Calculated properties

[DFT-LDA] InGe2TaO6 [Fm-3m]: mean atomic volume = 13 Å³ per atom
[DFT (PBEsol)] TiTa5C3Si3 [Cm], under biaxial strain of -0.75% in the (001) plane: mean atomic volume = 14 Å³ per atom
[r2SCAN meta-GGA] MgCd2ZnO4 [R3m]: mean atomic volume = 14 Å³ per atom
[SevenNet-0 (machine-learned potential)] Ti2C [Fd-3m], under biaxial strain of -1% in the (001) plane: mean atomic volume = 13 Å³ per atom
[DFT (PBEsol)] SnHfSe4 [Imma]: mean atomic volume = 26 Å³ per atom
[DFT (PBEsol)] IrCoGeSi [Pmn21]: mean atomic volume = 13 Å³ per atom
[PET-OMat-S (machine-learned potential)] Al2NP [P3m1], under 15 GPa pressure: mean atomic volume = 14 Å³ per atom
[r2SCAN meta-GGA] AlTaO4 [C2/m], -0.75% uniaxial strain along [010]: mean atomic volume = 12 Å³ per atom [experiment: unstrained AlTaO4 (C2/m): volume 11.73 Å³/atom (diffraction)]
[SevenNet-0 (machine-learned potential)] AlIn5N3As3 [Cm], uniaxially strained by +2.25% along [010]: mean atomic volume = 21 Å³ per atom
[PBE+D4+U] AlCuCs2Br6 [Fm-3m]: mean atomic volume = 29 Å³ per atom
[MACE-MPA-0 (machine-learned potential)] ordered CdS0.5Se0.5 [R3m]: mean atomic volume = 28 Å³ per atom
[DFT (PBE)] Sn6Mn6Hf [P6/mmm]: mean atomic volume = 17 Å³ per atom
[RPBE] SrCu2O3 [Cmmm], -3% biaxial strain in the (001) plane: mean atomic volume = 14 Å³ per atom
[PBE+D3(BJ)] ordered W0.75Mo0.25S2 [P-6m2], under biaxial strain of -0.75% in the (0001) plane: mean atomic volume = 17 Å³ per atom
[SevenNet-0 (machine-learned potential)] Co2CuO3 [I4/mmm] (remark: not the ground state; doubtful: it relaxed to a cell whose proportions differ from the given one's by over 8%): mean atomic volume = 10 Å³ per atom
[SevenNet-0 (machine-learned potential)] Ni2PtIrSi4 [Pm]: mean atomic volume = 14 Å³ per atom